{"formula": "MoSi3C4", "sg": "Fmm2, No. 42", "case": "Aem2-type ordering", "xc": "r2SCAN", "net moment [μB per atom]": 0.2}
{"formula": "neptunium nickel silicide (NpNi2Si2)", "sg": "I4/mmm, No. 139", "case": "+2.25% isotropic strain within the (110) plane", "xc": "WC", "net moment [μB per atom]": 0.0}
{"formula": "Zr-Ir-Co compound Zr2IrCo", "sg": "R-3m, No. 166", "case": "shear strain of +0.75% between the [110] and [001] directions", "xc": "HSE06", "net moment [μB per atom]": 0.0}
{"formula": "CrAg3", "sg": "Pm-3m", "xc": "r2SCAN+SOC", "net moment [μB per atom]": 1.2}
{"formula": "HfZrTi4Mo2C6", "sg": "Pm, No. 6", "xc": "HSE06", "net moment [μB per atom]": 0.3}
{"formula": "La2CuN3", "sg": "Immm", "case": "+1.2% biaxial strain in the (100) plane", "xc": "PBEsol", "net moment [μB per atom]": 0.0}
{"formula": "Ti2Si5C5Sn2", "sg": "R3m, No. 160", "xc": "r2SCAN", "net moment [μB per atom]": 0.0}
{"formula": "MnAs2O6", "sg": "P-31m", "case": "spins up-up-down", "xc": "r2SCAN", "net moment [μB per atom]": 0.2}
{"formula": "indium titanium telluride (InTiTe2)", "sg": "P4/mmm, No. 123", "xc": "HSE06", "net moment [μB per atom]": 0.5}
{"formula": "Fe-Sn compound Fe3Sn", "sg": "P63/mmc, No. 194", "xc": "LDA", "net moment [μB per atom]": 1.6, "expt.": "saturation moment per atom = 1.7 μB (single crystal, 2 K, SQUID magnetometry)"}
{"formula": "Pd-Mn-Ni compound Pd4MnNi4", "sg": "I4/mmm, No. 139", "xc": "PBEsol", "net moment [μB per atom]": 0.8}
{"formula": "Pt-Ni compound Pt2Ni", "sg": "Immm, No. 71", "case": "FM ordering", "xc": "WC", "net moment [μB per atom]": 0.5}
{"formula": "ruthenium niobium chromium nitride (RuNb3CrN5)", "sg": "Imm2, No. 44", "xc": "r2SCAN", "net moment [μB per atom]": 0.3}
{"formula": "Co3Ni", "sg": "R-3m", "case": "-3% biaxial strain in the (0001) plane", "xc": "AM05", "net moment [μB per atom]": 1.3}
{"formula": "Co-Pd-Ni compound CoPdNi5", "sg": "Imm2, No. 44", "xc": "r2SCAN", "net moment [μB per atom]": 0.8}
{"formula": "lead ruthenium iron oxide (Pb3RuFe2O9)", "sg": "P4/mmm, No. 123", "xc": "r2SCAN", "net moment [μB per atom]": 0.7}
{"formula": "uranium cobalt germanide (UCo6Ge6)", "sg": "P6/mmm, No. 191", "case": "under uniaxial strain of +2.4% in the [11-20] direction", "xc": "PBEsol", "remark": "doubtful", "net moment [μB per atom]": 0.2}
{"formula": "BaSrCrSnO6", "sg": "F-43m, No. 216", "xc": "r2SCAN+SOC", "net moment [μB per atom]": 0.2}
{"formula": "RuGaCl6", "sg": "R-3", "case": "+1.5% biaxial strain in the (0001) plane", "xc": "PBEsol", "net moment [μB per atom]": 0.1}
{"formula": "Ta-Mn-Pd compound Ta2MnPd9", "sg": "I4/mmm, No. 139", "case": "+2.4% [100] uniaxial strain, lateral dimensions fixed", "xc": "HSE06", "remark": "not the ground state", "net moment [μB per atom]": 0.4}
{"formula": "C10H24N2NiO6", "sg": "C2", "case": "at 1 GPa", "xc": "r2SCAN+rVV10", "net moment [μB per atom]": 0.0}
{"formula": "iron indium germanide (Fe6InGe)", "sg": "P4/mmm, No. 123", "case": "in the unit cell of Fe6AlGe", "xc": "r2SCAN+rVV10", "net moment [μB per atom]": 1.8}
{"formula": "Mg5CoS6", "sg": "C2/m", "xc": "HSE06", "net moment [μB per atom]": 0.2}
{"formula": "BaCaRuGaO6", "sg": "F-43m, No. 216", "xc": "HSE06", "remark": "not the ground state", "net moment [μB per atom]": 0.3}
{"formula": "manganese distannide", "sg": "I4/mcm, No. 140", "case": "under uniaxial strain of +2.4% in the [001] direction", "xc": "v2-sregTM", "net moment [μB per atom]": 0.7}
{"formula": "cobalt iridium silicide (Co3Ir2Si5)", "sg": "P4/mmm, No. 123", "xc": "r2SCAN", "net moment [μB per atom]": 0.2}
{"formula": "MnFe2Ni5", "sg": "Cmmm", "xc": "r2SCAN-L", "net moment [μB per atom]": 1.5}
{"formula": "Dy3Zn3Si2Ge", "sg": "P-62m, No. 189", "xc": "HISS", "net moment [μB per atom]": 1.8}
{"formula": "Co-Ag-Al compound Co2Ag3Al3", "sg": "P4/mmm, No. 123", "case": "5 GPa", "xc": "r2SCAN+rVV10", "net moment [μB per atom]": 0.2}
{"formula": "Mn-In-Ga compound Mn2InGa", "sg": "P4/mmm, No. 123", "xc": "r2SCAN", "net moment [μB per atom]": 1.8}
{"formula": "gadolinium gold silicide (GdAu6Si2)", "sg": "P4/mmm, No. 123", "xc": "SCAN+rVV10", "remark": "doubtful: it relaxed to a cell whose proportions differ from the given one's by over 8%", "net moment [μB per atom]": 0.8}
{"formula": "ErSb2O4Cl", "sg": "P4/mmm, No. 123", "xc": "BLYP+U", "net moment [μB per atom]": 0.4}